Simulation summary

A neutral Ta-on-Mo antisite (8-fold site) in Ta3WMo4 in P4/mmm (vs. pure elements, 32 atoms/cell) was studied in DFT (r2SCAN), where its defect formation energy equals 0.48 eV.

Within DFT (r2SCAN), the (11-20) surface of HgIn4P4S in R3m (6.2 Å film) is found to have an electron affinity (EA) of 4.41 eV.

The (1 0 0) surface of Ni2Ge3O8 in C2/m (4.7 Å thick) was studied in hybrid DFT (HSE06), where its net spin moment equals 0.31 μ_B/atom.

Within DFT (LDA), the (10-10) surface of MgNi in P63/mmc (8.6 Å thick) is found to have a density of electronic states g(E) within roughly 0.2 eV on either side of the Fermi level of 0.673 states/eV per atom.

Within DFT-PBEsol, the (1 1 0) surface of TiVCoAl in F-43m (6.3 Å thick) is found to have a maximum local spin moment of 1.977 μ_B.

The (0001) surface of Hf3ZrIn3 in P63/m (5.0 Å thick) was studied in HISS, where its WF equals 4.03 eV.

Within hybrid DFT (HSE06), TaVO5 in P4/n is found to have a V/N of 13.2 Å³ per atom. When TaVO5 (Pnma) is measured, the volume is 16.19 Å³/atom (diffraction).

In substituting for Zn (site 3 of 7) in MgZn7S7Te in P1 (sublattice concentration 1/14) was studied in BLYP (remark: doubtful: it includes the strain energy of another functional's geometry), where its substitutional energy equals 1.75 eV.

Within DFT-PBEsol, the (1 1 0) surface of BaSrPdAg in F-43m (8.1 Å thick) is found to have a density of electronic states g(E) within roughly 0.2 eV on either side of the Fermi level of 0.644 states/eV per atom.

Within GFN1-xTB (tight binding), a neutral Si vacancy defect (site 9 of 14) in ordered Sn0.0625Ge0.0625Si0.875 in R3m (calculated in a cell of 48 atoms) is found to have a theoretical energy gap between occupied and unoccupied states of 0.000 eV.

Within hybrid DFT (HSE06), neutral interstitial H in Lu2Te3 in Fddd (calculated in a cell of 40 atoms) is found to have a theoretical largest gap near E_F of 1.284 eV and a theoretical energy gap between occupied and unoccupied states of 0.000 eV.

A neutral Ga vacancy defect (site 1 of 3) in Ba2PdZn3Ga4 in P-4m2 (vs. pure elements, 30 atoms/cell) was studied in hybrid DFT (HSE06) (remark: doubtful: it includes the strain energy of another functional's geometry), where its defect formation energy equals 0.83 eV.

Within HSE12s+SOC, the (11-20) surface of HfWSi2C4 in P3m1 (8.0 Å film) (remark: doubtful: this k-mesh is coarse for a metal) is found to have an electron affinity (EA) of 3.84 eV.

A neutral Zn-on-Au antisite (next to 2 Ag, 3 Au and 7 Zn) in Au5Ag2Zn5 in C2/m (vs. pure elements, 36 atoms/cell) was studied in hybrid DFT (HSE06) (remark: doubtful: it includes the strain energy of another functional's geometry), where its defect formation energy equals 0.33 eV.

Within DFT (r2SCAN), As substituting for Te (site 5 of 6) in a sheet of Bi2SbGaTe6 (1 in 12) is found to have a cell parameter a of 4.122 angstrom, a unit cell dimension b of 7.487 angstrom, a thickness t measured between outermost atomic centres of 8.035 angstrom, an average of the 3 shortest interatomic distances from the doping site of 2.781 angstrom and a relative change in area per atom of -2.685 %.

The (1 1 0) surface of LaCN2F in P21/m (9.4 Å thick) was studied in hybrid DFT (HSE06), where its theoretical min. direct gap equals 4.484 eV.

Within DFT (LDA), Zn substituting for In in ordered In0.5Al0.5P in I-42d (sublattice concentration 1/8) (remark: doubtful: it includes the strain energy of another functional's geometry) is found to have a substitutional energy of 0.83 eV.

Within HLE17, Ag substituting for Sr in Sr3Al3Ge2SbO14 in P321 (sublattice concentration 1/6) is found to have a total spin moment per cell of 1.009 μ_B and a maximum local spin moment of 0.269 μ_B.

Y2FeAl4Ga2 in I4/mmm was studied in DFT-PBEsol, where its Y2FeGa6–Y2FeAl6 mixing energy (Fm-3m endmembers as reference) equals 1.433 meV/atom.

Bi substituting for Hf in Ca2HfO4 in Pbam (sublattice concentration 1/4) was studied in DFT-PBEsol (remark: doubtful), where its total spin moment per cell equals 0.500 μ_B and its maximum local spin moment equals 0.094 μ_B.

Within hybrid DFT (HSE06), a neutral S-on-Ge antisite (site 1 of 4) in SnGe4S2Te3 in Cm (vs. pure elements, 30 atoms/cell) (remark: doubtful: it includes the strain energy of another functional's geometry) is found to have a defect formation energy of 1.44 eV.

Sc4Co3RuC8 in I-42m was studied in SevenNet-0 (machine-learned potential), where its bulk modulus equals 185 GPa.

BaTlO6I in P312 was studied in hybrid DFT (HSE06), where its theoretical largest gap near E_F equals 3.378 eV and its theoretical energy gap between occupied and unoccupied states equals 3.378 eV.

Within rSCAN, a neutral P vacancy defect in Ge3P4 in P-43m (in the germanium-rich limit, using a cell of 28 atoms) (remark: doubtful: it includes the strain energy of another functional's geometry) is found to have a defect formation energy of 1.85 eV.

A neutral Ni vacancy defect (9-fold site) in YNi4Ga6 in P-6m2 (vs. pure elements, 33 atoms/cell) was studied in r2SCAN+rVV10, where its defect formation energy equals 0.81 eV.

The (100) surface of IrRh3 in I4/mmm (9.5 Å film) was studied in DFT-PBEsol (remark: doubtful), where its density of electronic states g(E) within roughly 0.2 eV on either side of the Fermi level equals 1.406 states/eV per atom.

Cr substituting for W (3-fold site) in Nb2WAlC2 in P3m1 (sublattice concentration 1/8) was studied in r2SCAN+rVV10 (remark: doubtful: the cells may differ in a second way, such as a distortion that only some of them made, so their differences needn't come from the stated change), where its density of electronic states g(E) within roughly 0.4 eV on either side of the Fermi level equals 0.397 states/eV per atom.

Neutral interstitial H in BaUSi2O8 in Cmcm (calculated in a cell of 24 atoms) was studied in DFT-PBEsol (remark: doubtful: differences from other cells or methods may come from unequal k-meshes, smearings or other settings), where its maximum local spin moment equals 0.594 μ_B.

A 2D slab of WMoS3Se in C2/m (layer count 1) was studied in SCAN+rVV10 (remark: doubtful), where its harmonic mean of the directional hole effective masses equals 0.467 m_e.

Ba11CaSi24 in R-3m was studied in r2SCAN+SOC, where its density of electronic states g(E) within roughly 0.4 eV on either side of the Fermi level equals 0.522 states/eV per atom.

Ca4Fe4P4C3N in I4mm was studied in DFT (r2SCAN), where its net spin moment equals 0.33 μ_B/atom.

The (10-10) surface of CoSnF6 in R-3 (6.0 Å thick) was studied in DFT-PBEsol, where its ionization potential equals 6.93 eV.